Simulation summary

| compound | symmetry | case | functional | remark | result | expt. |
|---|---|---|---|---|---|---|
| PdAu4Ag4 | I4/mmm | (110) surface, 12.2 Å film | MS0 | - | density of states within about 0.2 eV of the Fermi level 0.265 states/eV per atom | - |
| tetragonal Bi₂Mn₂Ba | No. 139 | - | HSE06 | not the ground state | density of states within about 0.2 eV of the Fermi level 0.307 states/eV per atom; spin polarisation near the Fermi level -17.19 %; largest spin moment on one atom 4.511 μB | ordered moment 3.83 μB (ThCr2Si2-type, single crystal, for Mn, 4 K, single-crystal neutron diffraction) |
| TaRuCo | P63/mmc | (10-10) surface, 14.6 Å film | BEEF-vdW | - | density of states within about 0.2 eV of the Fermi level 0.592 states/eV per atom; spin polarisation near the Fermi level -6.38 %; largest spin moment on one atom 0.916 μB | - |
| SrSc4Ni5 | P4/mmm | - | r2SCAN | - | density of states within about 0.2 eV of the Fermi level 0.614 states/eV per atom | - |